According to DFT-r2SCAN, MoPd₄ [R3̄m, rhombohedral] has a lowest zone-center optical phonon frequency (negative if imaginary) of 54.11 cm-1.
At the r²SCAN+D3(BJ) level, BiInSe₃ [R3m, rhombohedral] shows an average volume per atom of 27.2 Å³ per atom.
At the DFT-PBEsol level, BaLaCuS₃ [Cmcm, orthorhombic] shows an average electron effective mass of 0.71 m_0.
At the DFT-r2SCAN level, Cu5In [P-62m] shows an ab-plane electron-phonon resistivity at 300 K of 5.063 micro-ohm cm, a phonon-limited resistivity along the c axis at 300 K of 3.694 micro-ohm cm, an electron-phonon coupling parameter of 0.257 and an electronic mean free path ℓ at 300 K of 19.96 nm.
At the rVV10 level, YBiO₂I₂ [P4mm, tetragonal] shows a hole conductivity effective mass (directional harmonic mean) of 0.665 m_0, a G_VRH of 21.86 GPa, a polycrystalline Young's modulus (Hill) of 54.85 GPa, a stiffness matrix element C11 of 111.2 GPa and a stiffness matrix element C12 of 35.76 GPa.
At the DFT-r2SCAN level, Ru₃Mo₃N₄ [P4mm, tetragonal] (on the lattice of Nb3Mo3N4) shows a near-Fermi-level density of states (DOS, window half-width ≈ 0.2 eV) of 0.692 states/eV per atom, a spin polarization near the Fermi level of -24.98 % and a largest atomic spin magnetic moment of 0.946 Bohr magnetons.
At the DFT-PBEsol level, Nb6NiPt [Pm-3] shows an average volume per atom of 16.4 Å³ per atom.
According to SCAN0, CsTlIn₂I₄ [P2/m, monoclinic] (+1% uniaxial strain along [010]) has a calculated electronic band gap of 3.43 eV.
According to PET-OMat-S (machine-learned potential), BaCaMg [I4mm, tetragonal] has an enthalpy of formation of -0.02 eV atom⁻¹.
According to vdW-DF-cx, MgPtPd₂ [P4/mmm, tetragonal] (+2% biaxial strain in the (001) plane) has a near-Fermi-level density of states (DOS, window half-width ≈ 0.2 eV) of 0.912 states/eV per atom, an average Fermi velocity of 3.747 10⁵ m/s, a strain-induced change in total energy of 3.060 meV per atom and a mean in-plane stress (negative in compression) of 1.941 GPa.
At the DFT-r2SCAN level, Sc2Au2C [R-3m] shows a ρλ along the c-axis of 31.43 10⁻¹⁶ Ω m².
At the PET-MAD-S 1.6 (machine-learned potential) level, Cd₃HgSe₃Te [P3m1, trigonal] shows an enthalpy of formation of -0.60 eV atom⁻¹.
According to DFT-HSE06, Sn₃Pb₂Si₃ [Amm2, orthorhombic] (at 1 GPa) has an average volume per atom of 29.6 Å³ per atom.
According to PET-OMat-S (machine-learned potential), Ti₄Ru₃Cu [Pmmm, orthorhombic] has an incompressibility of 181 GPa.
At the DFT-HSE06 level, MgMnO2 [P4/mmm] (remark: not the ground state) shows a maximum zone-centre vibrational frequency of the computational cell of 579.2 cm-1 and a largest atomic spin magnetic moment of 4.420 Bohr magnetons.
According to DFT-PBEsol, wurtzite cadmium telluride [P6₃mc, hexagonal] has an average volume per atom of 34.2 Å³ per atom. As measured, CdTe (F-43m) has a volume of 34.01 Å³/atom (diffraction).
According to DFT-HSE06, Ga2AlN3 [I-4m2] (at 5 GPa) has a calculated direct gap E_g,dir of 3.947 eV. In the lab, Ga2AlN3 (alloy, P63mc) shows a band gap of 4.09 eV (film, photoluminescence peak).
According to PET-MAD-S 1.6 (machine-learned potential), RbScTe₂ [P6₃/mmc, hexagonal] has an enthalpy of formation of -1.50 eV atom⁻¹.
According to DFT-PBEsol, Mg2CdZnTe4 [P-4m2] (at 3 GPa) has a calculated direct gap E_g,dir of 1.661 eV.
At the DFT-PBEsol level, InAl₂P₂Sb [Cm, monoclinic] (-1.2% uniaxial strain along [100]) shows an average volume per atom of 24.5 Å³ per atom.
At the optB88-vdW level, LaCoZnGa₂ [I4̄m2, tetragonal] shows a calculated electronic band gap of 0.00 eV.
According to DFT-PBEsol, CaYCu₂Ge₂ [P3̄m1, trigonal] has an enthalpy of formation of -0.61 eV atom⁻¹.
According to DFT-HSE06, CdHgZn₄S₆ [P3m1, trigonal] has an average volume per atom of 21.8 Å³ per atom.
According to DFT-HSE06, CsRbCa2Bi2 [P4mm] has a calculated direct gap E_g,dir of 1.599 eV.
At the RS-DDH level, Ag₂ZnSiS₄ [I4̄2m, tetragonal] shows a calculated electronic band gap of 2.49 eV. When Ag2ZnSiS4 (Pc) is measured, the optical gap is 3.28 eV.
According to PET-OMat-S (machine-learned potential), Ga7NP3Bi3 [R3m] has a lowest zone-center optical phonon frequency (negative if imaginary) of 19.31 cm-1.
According to mTASK, GaPTe₂Se₂ [P1, triclinic] (remark: doubtful) has a hole conductivity effective mass (directional harmonic mean) of 0.719 m_0.
According to DFT-HSE06, TaCo₂In [Fm3̄m, cubic] has an incompressibility of 156 GPa.
According to DFT-r2SCAN, CdB [R3̄m, rhombohedral] (on the lattice of MgB) has a resistivity ρ at 300 K of 6.7 micro-ohm cm.
According to DFT-r2SCAN, Zn2MgAl2 [I4/mmm] has an average volume per atom of 17.5 Å³ per atom.
At the DFT-HSE06 level, CsGeSbI₆ [P312, trigonal] (at 3 GPa) shows a (V − V_0)/V_0 of -19.31 %.
According to PET-OMat-S (machine-learned potential), L10 ZnPt has an average volume per atom of 14.6 Å³ per atom. Experiment gives it a volume of 14.40 Å³/atom (diffraction).